Simulation summary

## ilmenite-type manganese metagermanate [R$\bar{3}$]
PBEsol results
maximum atom-resolved spin moment: 4.279 μ_B
measured: ordered moment 4.6 μB (for Mn, at 4.2 K, by neutron diffraction, on a powder)

## hafnium nickel phosphide Hf$_2$Ni$_{12}$P$_7$ [P$\bar{6}$]
PBE results
maximum atom-resolved spin moment: 0.000 μ_B

## Ag2MnAlF7 [Ima2]
PBE+U results
maximum atom-resolved spin moment: 4.680 μ_B

## strontium cobalt oxide SrCo$_3$O$_4$ [P1]
PBE+U results
maximum atom-resolved spin moment: 2.620 μ_B

## Ni4B6O15 [R3]
r²SCAN results
maximum atom-resolved spin moment: 1.200 μ_B

## Rb2ZnNiCl6 [P-3m1]
LDA results
maximum atom-resolved spin moment: 1.417 μ_B

## potassium chromium fluoride K$_3$CrF$_7$ [P4/mbm]
PBE+U results
maximum atom-resolved spin moment: 2.000 μ_B

## hafnium niobium vanadium oxide Hf$_2$NbVO$_8$ [Cmm2]
PBEsol results
maximum atom-resolved spin moment: 1.675 μ_B

## chromium nickel oxide CrNiO$_3$ [R$\bar{3}$]
r²SCAN results
maximum atom-resolved spin moment: 2.530 μ_B

## Pr2TiAlO6 [R-3], +1% [0001] uniaxial strain, lateral dimensions fixed
r²SCAN results
maximum atom-resolved spin moment: 2.142 μ_B

## MnCdSSe [P3m1], ↑↓↑↓ spin stacking of (10$\bar{1}$0) planes
HSE06 results
maximum atom-resolved spin moment: 4.282 μ_B

## HfMn9O20 [C2/m]
PBE+U results
maximum atom-resolved spin moment: 3.190 μ_B

## Sc-Co-Ni compound ScCoNi$_2$ [R$\bar{3}$m]
PBE results
maximum atom-resolved spin moment: 1.300 μ_B

## rubidium copper vanadium fluoride RbCuVF$_5$ [Imma]
PBE+U results
maximum atom-resolved spin moment: 1.990 μ_B

## LiCu2VF7 [C2/c]
PBE+U results
maximum atom-resolved spin moment: 1.880 μ_B

## NiSrCO$_4$ [Ccc2]
PBE+U results
maximum atom-resolved spin moment: 1.760 μ_B